Computed values

| Compound | Space group | System | Method | Result | expt. |
|---|---|---|---|---|---|
| ordered Ta0.25Nb0.75O2 | Cmmm, orthorhombic | under uniaxial strain of -1% in the [001] direction | PBEsol | lattice constant a 6.981 Å; lattice constant b 6.988 Å; lattice constant c 5.716 Å; density 6.999 g/cm³; mean transverse strain 0.312 % | - |
| orthorhombic indium monosulfide | - | - | PBEsol | lattice constant a 4.365 Å; lattice constant b 10.70 Å; lattice constant c 3.950 Å; density 5.289 g/cm³; mean distance to the nearest neighbour 2.517 Å | a = 4.451, b = 10.65, c = 3.946 Å (orthorhombic, single crystal, 275 K, single-crystal X-ray diffraction, on the paper's own axes), density 5.2 g/cm³ (orthorhombic, 298 K) |